First-principles data

Compound	Space group	Case	Method	Cell volume per atom [Å^3/atom]	experiment
tetragonal NbRuBa₂O₆	P4/mmm	biaxially strained by +3% in the (110) plane	MS2	14.0	-
rock-salt rubidium chloride	-	-	SCAN	35.4	volume = 35.63 Å³/atom (diffraction)
orthorhombic Ga₂MnTi	Cmmm	biaxially strained by +0.75% in the (001) plane	PBEsol	14.2	-
hexagonal In₂Pt₃	P6₃/mmc	-	PET-OMAD-S (machine-learned potential)	18.5	-
monoclinic GaAsP₂Se₆	P2₁	biaxially strained by +1% in the (100) plane	PBEsol	24.1	-
fcc rhodium metal	-	-	r²SCAN+rVV10	13.7	volume = 13.75 Å³/atom (diffraction)
hexagonal rubidium cadmium bromide	P6₃/mmc	-	SevenNet-0 (machine-learned potential)	35.5	-
rhombohedral GaInAsSb	R3m	uniaxial strain ε = -1% along [0001]	PBEsol	28.5	-
Tl2Ge2Cl3Br3	P-4m2	-	PET-OMAD-S (machine-learned potential)	29.1	-
tetragonal Ti₂CS₂	I4/mmm	-	rVV10	17.9	-
tetragonal ordered Ge₀.₅Si₀.₅S₂	I4̄	-	PBE+D3	23.0	-
hexagonal WZrN₂	P6̄	biaxially strained by -1% in the (0001) plane	PET-OMat-S (machine-learned potential)	11.7	-
rhombohedral antimony(III) telluride	R3̄m	under an applied pressure of 3 GPa	PBE+D3(BJ)	29.7	Sb2Te3 (R-3m) at ambient pressure: volume = 31.97 Å³/atom (302 K, diffraction)
cubic Ta₂LiRbO₆	Fm3̄m	-	PBE	12.9	-
hexagonal tin	P6₃/mmc	-	GFN1-xTB (tight binding)	34.5	Sn (I41/amd): volume = 27.06 Å³/atom (298 K, diffraction)
cubic aluminum antimonide	-	uniaxial strain ε = -3% along [001]	PBEsol	28.9	unstrained AlSb (F-43m): volume = 28.86 Å³/atom (diffraction)